Calculated properties

Mo2WO9 (No. 164) / HSE06 / calculated band gap: 1.08 eV
NaRb3H4 (Pmmm), Pmm2 order / PBE / calculated band gap: 2.39 eV
BiSbSeTe2 (No. 1), +4.5% shear strain between [100] and [001] / PBE+D3(BJ) (remark: doubtful: it relaxed to a cell whose proportions differ from the given one's by over 8%) / calculated band gap: 0.04 eV
ScCl3 (No. 148), on the lattice of FeCl3 / rVV10 / calculated band gap: 3.23 eV
CuFe (No. 187), -2% biaxial strain in the (10-10) plane / PBE / calculated band gap: 0.00 eV
cubic perovskite SrSnO3, -2% uniaxial strain along [001] / HSE06@PBE / calculated band gap: 2.85 eV; vs measured: unstrained SrSnO3 (orthorhombic, Pnma): optical gap 3.88 eV (powder, UV-Vis reflectance)
Ag5Cu2Al5 (No. 156), on the lattice of Ag5Cu2In5 / r2SCAN / calculated band gap: 0.00 eV
YAl7N8 (No. 123), at 4.5 GPa / HSE06@PBE (remark: doubtful: the step to a band edge, which was taken from another method's bands, may not hold here) / calculated band gap: 1.54 eV
HfSnTe4 (No. 164) / PBE / calculated band gap: 0.00 eV
Ge2Ga2Te5 (No. 164), +0.8% biaxial strain in the (0001) plane / rev-vdW-DF2 / calculated band gap: 0.00 eV
MnCl2 (No. 137), on the lattice of ZnCl2 / PBE0 / calculated band gap: 5.22 eV
α-MoB2 (No. 191), -1% biaxial strain in the (0001) plane / PBE / calculated band gap: 0.00 eV; vs measured: unstrained MoB2 (hexagonal, P6/mmm): band gap 0 eV (metallic, no gap)
BaSrTi2O6 (No. 107) / HSE06 / calculated band gap: 3.24 eV; vs measured: Ba0.5Sr0.5TiO3 (alloy, Pm-3m): optical gap 3.96 eV (film)
VMn (No. 221), -3% biaxial strain in the (001) plane / PBE / calculated band gap: 0.00 eV
MgPbSe2 (No. 156) / HSE06@PBE / calculated band gap: 1.46 eV
MgZn2O3 (No. 36), Cmc21 order with 56% unlike pairs / PBE / calculated band gap: 1.55 eV; vs measured: MgZn2O3 (alloy, P63mc): band gap 3.99 eV (film, optical transmission)
TaNbN (No. 129), -2% biaxial strain in the (110) plane / PBEsol / calculated band gap: 0.00 eV
Ni2InSb (No. 4) / LDA / calculated band gap: 0.00 eV
ordered Ta0.4Nb0.6N (No. 166), at 5 GPa / optB88-vdW / calculated band gap: 0.00 eV
InGaAl2N4 (No. 111) / HSE06@PBE / calculated band gap: 3.12 eV
NaAuBr2 (No. 166), at 0.5 GPa / GLLB-SC / calculated band gap: 2.19 eV
cubic Laves phase LuAl2 (No. 227), -0.75% biaxial strain in the (001) plane / PW91 / calculated band gap: 0.00 eV; vs measured: unstrained LuAl2 (C15 (Cu2Mg type), Fd-3m): band gap 0 eV (a metal, no gap)
MgO (No. 223) / GW (G0W0 from PBE) / calculated band gap: 5.33 eV; vs measured: MgO (cubic, Fm-3m): band gap 7.5 eV
α-MgH2 (No. 136) / GW (G0W0 from PBE) / calculated band gap: 5.66 eV